DFT results

Task: estimate the PBEsol result for AlPb$_{2}$TaO$_{6}$ (aluminum lead tantalum oxide) (Pmm2, orthorhombic).
Answer: crystal density 9.813 g cm⁻³, average distance from each atom to its closest neighbor 2.068 Å, unit-cell edge length a 3.942 Å, b lattice parameter 7.814 Å, unit-cell parameter c 3.945 Å and average Al-site bond length (6 nearest neighbors) 1.956 Å

Task: estimate the PBEsol result for a sheet of ZrSn2S6 (+1% biaxial strain in its plane).
Answer: electron affinity χ 5.8 eV

Q: What does PBEsol give for HfZrTi2O8 (I-4)?
A: The calculated bandgap is 3.2 eV.

Q: What does revPBE+D3(BJ) give for CaZn$_{3}$O$_{4}$ (calcium zinc oxide) (Pm, monoclinic)?
A: The average electron effective mass is 0.23 m_e.

Task: estimate the LDA result for graphite (carbon) (P6$_{3}$/mmc, hexagonal) ((0001) plane strained biaxially by +2%).
Answer: average volume per atom 9 Å³/atom
Experiment gives unstrained C (P63/mmc) a volume of 8.82 Å³/atom (diffraction).

Q: What does PBEsol give for InGa4Sb5 (R3m)?
A: The average volume per atom is 30 Å³/atom.

Task: estimate the PBEsol result for PbZrO$_{3}$ (PZO) (P4mm, tetragonal).
Answer: lowest Γ-point phonon frequency excluding acoustic modes (imaginary reported as negative) -57.10 1/cm, ε$_{∞}$ (isotropic average) 6.199, directionally averaged long-wavelength refractive index 2.490 and birefringence n$_{∥}$ − n$_{⊥}$ relative to the optic axis -0.073
In the lab, PbZrO3 (Pbam) shows an electronic permittivity of 4.8 and a refractive index of 2.2 (at 589 nm, greatest principal value).

Q: What does r2SCAN give for Mg3Bi (Pm-3m) (on the lattice of Mg3Sb) (remark: doubtful)?
A: The average band velocity magnitude at E$_{F}$ is 10.13 10⁵ m/s.

Task: estimate the PBEsol result for the Mn-Ni-Al compound MnNi$_{2}$Al (Fm-3m, cubic) (uniaxially strained by +3% along [001], zero transverse strain).
Answer: calculated bandgap 0.0 eV

Q: What does PBE give for Sr2ZrTiO6 (P4mm)?
A: The ΔE$_{f}$ is -3.2 eV atom⁻¹.

Q: What does PBE+U give for MgCo2Zn7O10 (P3m1)?
A: The average volume per atom is 12 Å³/atom.

Q: What does PBE give for rock-salt yttrium arsenide?
A: The average volume per atom is 25 Å³/atom.
When it is measured, the volume is 24.21 Å³/atom (diffraction).

Q: What does r2SCAN give for Cs2RbAsBr6 (Fm-3m) (+1.5% biaxial strain in the (001) plane, other dimensions held)?
A: The average distance from each atom to its closest neighbor is 3.016 Å, the shortest center-to-vertex distance in the Br coordination polyhedron is 2.643 Å and the largest Br–ligand distance in the first coordination shell is 2.663 Å.

Task: estimate the SevenNet-l3i5 (machine-learned potential) result for ordered GaAs$_{0.25}$P$_{0.75}$ (Amm2, orthorhombic) (remark: without LO-TO splitting).
Answer: highest Γ-point phonon frequency 340 1/cm

Q: What does PET-MAD-S 1.6 (machine-learned potential) give for AgBiO$_{2}$ (silver bismuth oxide) (R-3m, rhombohedral)?
A: The bulk modulus K is 93 GPa.

Q: What does PBEsol give for Au$_{5}$Sb (gold antimonide) (R32, rhombohedral)?
A: The density of states within about 0.2 eV of the Fermi energy is 0.284 states/eV per atom.

Task: estimate the RPBE result for CPbSiSn (P3m1, trigonal) (remark: doubtful).
Answer: average band velocity magnitude at E$_{F}$ 7.224 10⁵ m/s

Q: What does PBEsol give for TlAg$_{2}$I$_{3}$ (thallium silver iodide) (Cmcm, orthorhombic)?
A: The ΔE$_{f}$ is -0.5 eV atom⁻¹.

Q: What does PBEsol give for Ta$_{2}$O$_{5}$ (tantala) (Pbam, orthorhombic)?
A: The unit-cell edge length a is 5.703 Å, the b lattice parameter is 11.96 Å, the unit-cell parameter c is 3.572 Å, the crystal density is 6.024 g cm⁻³, the average distance from each atom to its closest neighbor is 1.864 Å and the shortest center-to-vertex distance in the O coordination polyhedron is 1.821 Å.
As measured, Ta2O5 (phase not stated) has a density of 8.24 g/cm³.

Task: estimate the LAK result for Sr$_{2}$LaNbO$_{6}$ (strontium lanthanum niobium oxide) (P4/mmm, tetragonal).
Answer: average volume per atom 17 Å³/atom

Task: estimate the PBEsol result for Cd$_{4}$N (cadmium nitride) (Pm-3m, cubic).
Answer: average volume per atom 19 Å³/atom

Task: estimate the SevenNet-0 (machine-learned potential) result for ordered Ba$_{0.5}$Ca$_{0.5}$CdO$_{2}$ (P4/mmm, tetragonal).
Answer: elastic stiffness coefficient c$_{11}$ 198.6 GPa, elastic stiffness coefficient c$_{12}$ 122.5 GPa, elastic stiffness coefficient c$_{13}$ 15.34 GPa, elastic stiffness coefficient c$_{33}$ 118.8 GPa and elastic stiffness coefficient c$_{44}$ -21.70 GPa

Q: What does PBE+D3(BJ) give for Sr$_{2}$PbSnF$_{8}$ (strontium lead tin fluoride) (P4mm, tetragonal)?
A: The average volume per atom is 16 Å³/atom.

Task: estimate the PET-OMat-S (machine-learned potential) result for MgGeN$_{2}$ (magnesium germanium nitride) (R-3m, rhombohedral).
Answer: ΔE$_{f}$ -0.4 eV atom⁻¹